Task: estimate the r2SCAN meta-GGA result for InSc2YAs (P4/mmm).
Answer: calculated band gap 0.00 eV

Task: estimate the HSE06 hybrid DFT result for GaCd2LiTe4 (I-42m).
Answer: calculated band gap 2.08 eV

Q: What does HSE06 hybrid DFT give for Al2NiIr2Ru3 (P4/mmm)?
A: The calculated band gap is 0.00 eV.

Q: What does DFT-LDA give for C8H6S2 (P2_1/c) (uniaxial strain ∥ [001]: +0.75%)?
A: The calculated band gap is 2.65 eV.

Q: What does HSE06 hybrid DFT give for Ni5Pt7 (Pmm2) ((010) plane strained biaxially by +2%)?
A: The calculated band gap is 0.00 eV.

Task: estimate the HSE06 hybrid DFT result for TaHf3S5Te3 (P3m1).
Answer: calculated band gap 0.00 eV

Task: estimate the HSE06 hybrid DFT result for Sn2Mn5Si (Cmmm).
Answer: calculated band gap 0.00 eV

Q: What does DFT (PBEsol) give for wolframite-type nickel molybdate (remark: doubtful: the gap is so narrow that the bands may be crossed or inverted)?
A: The calculated band gap is 0.08 eV.
In experiments on it, the band gap is 1.7 eV (polycrystal, 295 K, optical reflectance edge).

Task: estimate the PBEsol+DMFT result for SnZn2Rh4Fe (P4/mmm).
Answer: calculated band gap 0.00 eV

Q: What does HSE06 hybrid DFT give for SnAg2GeSi2P6 (P1) (P1-ordered, unlike-pair fraction 50%) (remark: doubtful)?
A: The calculated band gap is 0.39 eV.

Task: estimate the DFT (PBEsol) result for TlHgKCl6 (P312).
Answer: calculated band gap 2.01 eV

Q: What does HSE06 hybrid DFT give for WCa2SrN4 (Pmn2_1)?
A: The calculated band gap is 3.74 eV.

Task: estimate the DFT (PBEsol) result for W3Mo3Pt2 (P-4m2).
Answer: calculated band gap 0.00 eV

Task: estimate the HSE06 hybrid DFT result for Al2B2N3As (P3m1) (lattice fixed to that of Ga2B2N3As).
Answer: calculated band gap 0.00 eV

Task: estimate the LAK result for SnGeO4 (Cm).
Answer: calculated band gap 2.02 eV

Task: estimate the rev-vdW-DF2 result for HRhS2 (Pmn21) (-0.8% biaxial strain in the (010) plane).
Answer: calculated band gap 0.33 eV

Q: What does PBEsol+DMFT give for Ni3FeS4 (P-43m) ((001) plane strained biaxially by +1%)?
A: The calculated band gap is 0.00 eV.

Q: What does r2SCAN meta-GGA give for Zr3HfBa6O14 (Amm2)?
A: The calculated band gap is 3.77 eV.

Task: estimate the HSEsol result for Hf2C (P-3m1).
Answer: calculated band gap 0.00 eV

Q: What does evGW0@r2SCAN give for LiAg2SbSe4 (I-4)?
A: The calculated band gap is 1.27 eV.

Task: estimate the PBEsol+DMFT result for GaAl2Ru6B6 (C2/m) (lattice fixed to that of Fe6Al2GaB6).
Answer: calculated band gap 0.00 eV

Task: estimate the WC result for Ga5N2As2Sb (Cm).
Answer: calculated band gap 0.00 eV

Task: estimate the SOGGA result for Y2AsSb (P3m1) (at 3 GPa).
Answer: calculated band gap 0.00 eV

Task: estimate the revM06 result for rock-salt yttrium nitride ((110) plane strained biaxially by +1.6%).
Answer: calculated band gap 2.70 eV
In experiments on unstrained YN (Fm-3m), the band gap is 1.5 eV.

Task: estimate the DFT (PBEsol) result for In2Cu2Hf2Se5S (Pm) (+3% uniaxial strain along [100], other dimensions held).
Answer: calculated band gap 0.15 eV

Task: estimate the AM05 result for RhRuTi4 (P4/mmm).
Answer: calculated band gap 0.00 eV

Task: estimate the N12-SX result for CuPt7 (Fm-3m).
Answer: calculated band gap 0.00 eV

Task: estimate the HISS result for molybdenum diphosphide (Cmc2_1) (under 3 GPa).
Answer: calculated band gap 0.00 eV
Experiment gives MoP2 (orthorhombic Cmc21) at ambient pressure a band gap of 0 eV (metallic, no gap).

Task: estimate the r2SCANh result for NiGaF5 (Immm) (on the lattice of ZnGaF5).
Answer: calculated band gap 4.42 eV

Q: What does DD-PBE0 give for Sc2GeO4 (Fd-3m) (under 4 GPa)?
A: The calculated band gap is 3.20 eV.

Task: estimate the HSE06@PBE result for alpha-silver antimony sulfide (C2/c).
Answer: calculated band gap 2.16 eV
Measurements on AgSbS2 (C2/c) find a band gap of 1.7 eV (miargyrite).

Task: estimate the TM result for GeSiO3 (Pm-3m) (on the lattice of GeTiO3).
Answer: calculated band gap 0.89 eV